triclinic GaAl2InN3Sb in P1, no. 1; PBEsol; DOS near EF (about ±0.4 eV): 0.145 states/eV per atom
PbPdS2 in Imma; PBEsol; cell volume per atom: 21.4 Å³ per atom
trigonal Ga2InN3 in P3m1, no. 156, (0001) biaxial strain, ε = +2%; PET-OMat-S (machine-learned potential); ΔE vs. the undeformed cell: 10.04 meV/atom; average in-plane stress (tensile positive): 5.862 GPa
rhombohedral GaIn2ScO6 in R3, no. 146, under uniaxial strain of -2% in the [1-100] direction; PBEsol; effective mass of electrons: 0.28 m₀
Li3PS4 in I-42m; RPBE+D3; cell volume per atom: 19.2 Å³ per atom
monoclinic Mn5Se8 in C2/m, no. 12; TPSS; DOS near EF (about ±0.4 eV): 0.621 states/eV per atom; spin polarization near EF: 4.96 %; maximum spin magnetic moment on a single atom: 2.931 μB
rhombohedral SnGeBi2Te5 in R3m, no. 160; r2SCAN (remark: doubtful); effective mass of electrons: 0.20 m₀
rhombohedral AlLuO3 in R3c, no. 161, +1.6% biaxial strain parallel to (0001), zero out-of-plane strain; PBEsol (remark: doubtful); longest Lu–neighbour distance in the first coordination sphere: 2.400 Å
rhombohedral ordered LiTa0.5Nb0.5O3 in R-3, no. 148, under uniaxial strain of -1.2% in the [0001] direction; SevenNet-0 (machine-learned potential); ΔE vs. the undeformed cell: 0.871 meV/atom; uniaxial stress (tension positive): -2.103 GPa
orthorhombic Cu3Sr2O5 in Immm, no. 71, -3% biaxial strain parallel to (100), zero out-of-plane strain; PBEsol; average nearest-neighbor distance ⟨dNN⟩: 2.021 Å; shortest Sr nearest-neighbour distance: 2.552 Å; longest Sr–neighbour distance in the first coordination sphere: 2.643 Å
rock-salt ScSe in Fm-3m, no. 225; PET-OMat-S (machine-learned potential); cell volume per atom: 20.6 Å³ per atom [experimental value: volume 20.09 Å³/atom (diffraction)]
cubic ordered Hf0.25Zr0.75S2 in P-43m, no. 215; LDA (remark: doubtful: it includes the strain energy of another functional's geometry); E_f: -1.50 eV atom⁻¹
rhombohedral CdCl2 in R-3m, no. 166, strained +1.5% in shear between [0001] and [1-100]; PBE+D3(BJ); average nearest-neighbor distance ⟨dNN⟩: 2.652 Å; shortest Cd nearest-neighbour distance: 2.652 Å; longest Cd–neighbour distance in the first coordination sphere: 2.656 Å
CaPbZr2O6 in Pmm2; SevenNet-0 (machine-learned potential); cell volume per atom: 14.9 Å³ per atom
CrZrHfN3 in P3m1, on the lattice of CrTiHfN3; PBEsol; DOS near EF (about ±0.4 eV): 0.264 states/eV per atom; maximum spin magnetic moment on a single atom: 1.673 μB
tetragonal AlTlSb2 in P-4m2, no. 115; PBEsol; incompressibility: 44 GPa
rhombohedral ordered MgSn0.5Ge0.5O3 in R3, no. 146; PBE; a: 5.182 Å; lattice constant c: 14.04 Å; theoretical density: 5.128 g/cc; average nearest-neighbor distance ⟨dNN⟩: 1.978 Å
monoclinic PdRuGe2 in P21, no. 4; PBE; cell volume per atom: 15.4 Å³ per atom
tetragonal TiLaKO4 in P4/nmm, no. 129, (001) biaxial strain, ε = -1.6%; r2SCAN; reciprocal of the direction-averaged inverse hole effective mass: 4.183 m₀; ΔE vs. the undeformed cell: 4.212 meV/atom; average in-plane stress (tensile positive): -2.851 GPa
cubic PbHfSr2O6 in Fm-3m, no. 225, P = 4.5 GPa; PBEsol; cell volume per atom: 14.0 Å³ per atom
rhombohedral ordered Ge0.25Si0.75 in R3m, no. 160, (0001) biaxial strain, ε = +1.5%; Tersoff (force field) (remark: without LO-TO splitting); highest Γ-point phonon frequency: 503 cm-1 [experimental value: Ge0.25Si0.75 (diamond-type random alloy, Fd-3m): highest zone-centre phonon 502 cm⁻¹ (film, 300 K, Raman scattering)]
orthorhombic VTiO4 in Pmn21, no. 31, (001) biaxial strain, ε = +1.5%; PBE; DOS near EF (about ±0.4 eV): 0.352 states/eV per atom; spin polarization near EF: 96.59 %; maximum spin magnetic moment on a single atom: 0.985 μB
GaBO2Se in Ima2; PBE+D3(BJ) (remark: doubtful: it includes the strain energy of another functional's geometry); E_f: -1.42 eV atom⁻¹
tetragonal BiPtY in P42/mmc, no. 131; PBEsol; theoretical density: 10.74 g/cc; average nearest-neighbor distance ⟨dNN⟩: 2.919 Å; a: 4.621 Å; lattice constant c: 7.136 Å; average distance from the Y site to its 10 nearest neighbors: 3.188 Å
omega-WB2, (10-10) biaxial strain, ε = -0.8%; LDA; cell volume per atom: 8.8 Å³ per atom [experimental value: unstrained WB2 (P63/mmc): volume 8.91 Å³/atom (diffraction)]
orthorhombic CuPt2Fe in Pmmm, no. 47, under uniaxial strain of +2% in the [010] direction; CHGNet 0.3.0 (machine-learned potential); cell volume per atom: 14.0 Å³ per atom
tetragonal NaO4I in I41/a, no. 88, under uniaxial strain of -2.4% in the [110] direction; LDA; cell volume per atom: 12.7 Å³ per atom [experimental value: unstrained NaO4I (I41/a): volume 14.18 Å³/atom (diffraction)]
CsCl-type CdNd; LAK; DOS near EF (about ±0.2 eV): 2.985 states/eV per atom; Fermi-surface average of vF: 1.448 10⁵ m/s; spin polarization near EF: 78.50 %; maximum spin magnetic moment on a single atom: 3.334 μB
monoclinic IrPt3GeSi3 in Pm, no. 6; optB88-vdW (remark: doubtful: it includes the strain energy of another functional's geometry); E_f: -0.56 eV atom⁻¹
Re3S4Se2, atomically thin sheet; PBE; DOS near EF (about ±0.2 eV): 0.409 states/eV per atom
monoclinic HfSnSi2O8 in Pm, no. 6; PBEsol; E_f: -2.62 eV atom⁻¹
monoclinic ordered Al0.25In0.75P in Cm, no. 8; LDA; E_f: -0.30 eV atom⁻¹